DFT results

Compound, Space group, System, Functional, Remark, Result, experiment
LaHfN2, "P4/mmm, No. 123", -, PBEsol, -, D(E) averaged from about 0.2 eV below to about 0.2 eV above EF 0.258 states/eV per atom; average vF 7.667 10⁵ m/s, -
ordered Na0.5Li0.5S, "P3m1, No. 156", -, WC, doubtful: it includes the strain energy of another functional's geometry, enthalpy of formation -0.96 eV per atom, -
trigonal selenium, -, -, PBE, -, bulk modulus B 10 GPa, "bulk modulus = 9.1 GPa (hexagonal, 298 K)"
Pt3NiAl4, "R3, No. 146", (0001) plane strained biaxially by -0.5%, PBE, -, D(E) averaged from about 0.2 eV below to about 0.2 eV above EF 0.188 states/eV per atom, -
ordered In0.5Al0.25Ga0.25As0.25Sb0.75, "Amm2, No. 38", shear strain of +3.6% between the [001] and [010] directions, LDA, -, elastic strain energy 4.095 meV per atom; τ_shear 1.216 GPa, -
ScTaO4, Cmc21, at 6 GPa, PBE, -, calculated direct band gap 3.986 eV, -
Ag2CdSiSe4, "Aem2, No. 39", -, PBEsol, doubtful, orientationally averaged effective hole mass (harmonic average) 0.193 m₀, -
FeCo3, "Pmm2, No. 25", (010) plane strained biaxially by -2%, optB86b-vdW, -, magnetic moment per atom 1.77 μ_B/atom, -
ordered Cd0.2Zn0.8Se, "R3m, No. 160", (0001) plane strained biaxially by -1.5%, PBEsol, -, cell length a 3.981 Å; c-axis lattice parameter 50.38 Å; ρ 5.540 g/cm³; mean nearest-neighbour distance 2.448 Å; minimum first-shell coordination distance d_min of Se 2.427 Å; maximum first-shell bond length around selenium 2.613 Å, -
Li3SrAlTe4, "P-43m, No. 215", -, SevenNet-0+D3(BJ) (machine-learned potential), -, lowest optical phonon frequency at Γ (imaginary shown as negative) 29.27 cm^-1, -
wurtzite cadmium sulfide, "P6_3mc, No. 186", (0001) plane strained biaxially by +1.6%, PBE, without LO-TO splitting, top zone-centre optical mode 276 cm^-1, "CdS (F-43m): highest zone-centre phonon = 246 cm⁻¹ (film, 4.1 nm, 100 K, in situ resonant Raman)"
CuAlI4, -, "two-dimensional structure, +0.5% equibiaxial in-plane strain", PBE+D3(BJ), -, CBM effective mass 0.61 m₀, -
ordered Sn1.5Ge1.5N4, "P-6, No. 174", uniaxial strain ε = +2% along [1-100], PBEsol, -, mean atomic volume 14.3 A^3/atom, -
Li3V3S5Se, Cm, +1.5% biaxial strain in the (001) plane, PBE, -, D(E) averaged from about 0.4 eV below to about 0.4 eV above EF 0.517 states/eV per atom, -
ordered Hf0.25Zr0.25Ti0.5Si, "Pm, No. 6", -, PBEsol, -, cell length a 5.124 Å; unit-cell parameter b 3.698 Å; c-axis lattice parameter 6.673 Å; ρ 6.276 g/cm³; mean nearest-neighbour distance 2.522 Å; β angle of the conventional unit cell 90.10 deg, -
CuZr, "Cm, No. 8", -, revPBE, -, D(E) averaged from about 0.2 eV below to about 0.2 eV above EF 1.055 states/eV per atom, -
Pd4Se3S5, R3, "+3% biaxial strain in the (10-10) plane, other dimensions held", PET-OMat-S (machine-learned potential), -, elastic strain energy 17.83 meV per atom; mean in-plane stress σ∥ (positive = tensile) 4.763 GPa, -
Y2GeSiO7, Cm, "+1.5% uniaxial strain along [001], other dimensions held", vdW-DF-cx, doubtful, orientationally averaged effective hole mass (harmonic average) 3.443 m₀, -
MgZn5O6, "P3m1, No. 156", -, MACE-MPA-0 (machine-learned potential), -, "C44 36.81 GPa; polycrystalline Poisson's ratio ν (Hill average) 0.356; vL (polycrystal) 6.072 km/s; speed of sound (shear waves, polycrystal) 2.872 km/s; θD from elastic constants 415.9 K", -
KLiTe, P4/nmm, -, HSE03, -, calculated direct band gap 3.006 eV, -
PbSnO2, "P4/nmm, No. 129", "under biaxial strain of +1.6% in the (001) plane, other dimensions fixed", HSE06@PBE, -, calculated band gap 1.56 eV, -
ordered In0.5Ga0.5As0.25Sb0.75, "R3m, No. 160", -, PBE+D3(BJ), -, "C44 22.27 GPa; polycrystalline Poisson's ratio ν (Hill average) 0.296; Vickers hardness (empirical model) 3.350 GPa; vL (polycrystal) 3.737 km/s; speed of sound (shear waves, polycrystal) 2.011 km/s; θD from elastic constants 213.7 K", -
PbSb2O6, P-31m, +0.8% biaxial strain in the (10-10) plane, PBEsol, -, orientationally averaged effective hole mass (harmonic average) 0.679 m₀; elastic strain energy 0.884 meV per atom; mean in-plane stress σ∥ (positive = tensile) 1.241 GPa, -
MgZnSe2, P3m1, -, LDA, -, CBM effective mass 0.13 m₀, -
Pt2Mo-type VNi2, Immm, +3% uniaxial strain along [100], MEAM (force field), -, elastic strain energy 6.120 meV per atom; axial stress under uniaxial loading (tensile positive) 5.298 GPa, -
hexagonal close-packed samarium, -, -, PBEsol, without LO-TO splitting, top zone-centre optical mode 90 cm^-1, -
PtAgCuAl, "Pmmm, No. 47", uniaxial strain ε = -0.8% along [010], SevenNet-l3i5 (machine-learned potential), -, elastic strain energy 0.224 meV per atom; axial stress under uniaxial loading (tensile positive) -0.599 GPa, -
B1 hafnium carbide, -, (001) plane strained biaxially by +1%, PW91, -, calculated band gap 0.00 eV, -
NaCuSe, "P4/nmm, No. 129", -, PET-MAD-S 1.6 (machine-learned potential), -, lowest optical phonon frequency at Γ (imaginary shown as negative) 65.50 cm^-1, -
ZrMoS4, "P-6m2, No. 187", (0001) plane strained biaxially by -1.6%, GFN1-xTB (tight binding), doubtful: it relaxed to a cell whose proportions differ from the given one's by over 8%, elastic strain energy 5.607 meV per atom; mean in-plane stress σ∥ (positive = tensile) -2.980 GPa, -
Mn2PtNi5, "P4/mmm, No. 123", -, SevenNet-l3i5 (machine-learned potential), -, enthalpy of formation -0.14 eV per atom, -
Mn2HgGe, "Pmmm, No. 47", -, PET-OMat-S (machine-learned potential), -, lowest optical phonon frequency at Γ (imaginary shown as negative) 68.14 cm^-1, -